Computed values

* cesium copper zirconium sulfide (CsCuZrS3) (Cmcm): hybrid DFT (HSE06) calculated direct band gap 1.52 eV, calculated band gap with SOC 1.52 eV; vs measured: band gap = 1.42 eV (diffuse reflectance)
* Mn-Pt-Au compound MnPtAu (Imm2): DFT (r2SCAN) D_calc 15.62 g/cm^3, decomposition energy ΔE_d (compound minus competing phases) 90 meV/atom, cohesive energy E_c 4.51 eV atom⁻¹, electronic density of states at the Fermi level N(E_F) 0.29 per eV per atom
* CdSb2O4 (P42/mbc): hybrid DFT (HSE06) calculated band gap E_g 3.71 eV
* scandium zirconium germanide (ScZr2Ge3) (Cmcm), (113) slab: DFT (r2SCAN) surface energy 1.21 J/m^2
* SrO (P63/mmc), (10-10) surface: DFT (r2SCAN) (remark: on (10−10), C next to Sr, H to O and Sr) DFT-r2SCAN reaction barrier for CH4 dissociation starting from the free molecule and clean surface 0.29 eV, r²SCAN transition state energy for dissociative chemisorption of CH4 0.29 eV
* lanthanum tungsten nitride(100) slab (C2/c): DFT (r2SCAN) surface energy 1.18 J/m^2
* SnF2·H2O (Cm): r²SCAN+rVV10 calculated band gap E_g 3.15 eV
* Ca36IrN11Te18 (P321): HSEsol E_form -1.43 eV atom⁻¹
* tetragonal perovskite TiSnO3, element: O, temperature: 1200, vacancies: 2: PET-MAD corrected by r²SCAN+U, by classical dynamics (remark: from simulated cells that differ widely) log₁₀ of the oxygen self-diffusion coefficient (or its upper limit) from molecular dynamics with a DFT-corrected interatomic potential at 1200 K with 2% of O sites vacant -7.60 cm²/s, log₁₀ of the 1200 K O ionic conductivity σ (O vacancy fraction 2%, may be an upper limit) -1.78 log₁₀ of S/cm, activation energy for O diffusion with 2% O vacancies from MD with a DFT-corrected potential 1.11 eV
* Tb2FeSe4 (Pnma): DFT (r2SCAN) (remark: 4f moments left out) largest local moment 3.33 μB, μ_0M_s 0.00 T, E(lowest non-FM order) − E(FM) -4 meV per magnetic atom
* 2H-molybdenum disulfide (P63/mmc): rev-vdW-DF2 D_calc 4.91 g/cm^3, decomposition energy ΔE_d (compound minus competing phases) 5 meV/atom; vs measured: density = 5 g/cm³ (molybdenite)
* Li9Co8Al19 (P-31m): DFT (r2SCAN) mean atomic volume 12.6 Å3/atom
* neodymium gadolinium aluminum oxide (Nd3GdAl4O12) (Pm): DFT (r2SCAN) mean atomic volume 10.5 Å3/atom
* Mg2Co12Ni8AlB6 (F-43m): DFT (r2SCAN) bulk modulus B 203 GPa
* Fe-Co-Al compound Fe2Co3Al (P-3m1), (10-14) slab: RPBE ΔE_H (RPBE) -0.63 eV, ΔE_N (RPBE) -0.64 eV, hydrogen adsorption energy minus nitrogen adsorption energy calculated with the RPBE functional 0.01 eV
* Ta-Pd compound Ta4Pd (I4/mmm): DFT (r2SCAN) D_calc 15.85 g/cm^3, cohesive energy E_c 7.28 eV atom⁻¹, electronic density of states at the Fermi level N(E_F) 0.849 per eV per atom
* AlMo(PO4)3 (P21/c): DFT (r2SCAN) mean atomic volume 12.4 Å3/atom
* orthorhombic perovskite barium cerate (Pnma): DFT (r2SCAN) total magnetic moment per atom 0.00 μB/atom
* KTaSiO5 (C2/c): DFT (r2SCAN) E_form -2.93 eV atom⁻¹
* lutetium bismuth sulfide (LuBiS3) (C2/m): r²SCAN+rVV10 D_calc 6.32 g/cm^3, cohesive energy E_c 4.60 eV atom⁻¹
* SnBr2F2 (I4/mmm): rev-vdW-DF2 calculated band gap E_g 1.29 eV
* holmium scandium boride (HoScB4) (P6/mmm), (20-23) slab: DFT (r2SCAN) surface energy 2.34 J/m^2
* Ca2ZnGeO5 (Pnma): DFT (r2SCAN) mean atomic volume 11.9 Å3/atom
* MgCdGe2N4(010) slab (Pc), against: water: r²SCAN+rVV10 ionisation energy I at the semilocal level 5.81 eV, electron affinity (semilocal DFT) 3.52 eV
* CuZn3B6O13 (Cm): r²SCAN+U (remark: the magnetic order is undecided) largest local moment 0.74 μB, μ_0M_s 0.06 T, E(lowest non-FM order) − E(FM) 0.0 meV per magnetic atom
* MgSiAs2 (Pna21): DFT (r2SCAN) shear modulus μ 32 GPa, modulus of elasticity 82 GPa
* tantalum diselenide (Ama2): r²SCAN+rVV10 mean atomic volume 23.2 Å3/atom; vs measured: TaSe2 (P63/mmc): volume = 21.58 Å³/atom (diffraction)
* Li2HgCl4 (Fd-3m), (100) surface: HSE06, as a correction to r²SCAN+rVV10 (remark: about 0.5 eV more on a face of like energy) HSE06-calculated ionization energy (IE) 8.18 eV, HSE06 electron affinity 4.41 eV
* LaOs2B2 (Fddd), (101) surface: r²SCAN+rVV10 vacuum work function 3.88 eV
* Zn5O4S (I-4): hybrid DFT (HSE06) calculated band gap E_g 2.50 eV
* Co3Ir2 (C2/m): DFT (r2SCAN) E_form 0.07 eV atom⁻¹
* Ta-Pt-Al compound TaPtAl (F-43m), elements: metals: DFT (r2SCAN) minimum site-exchange energy of two unlike atoms 3.24 eV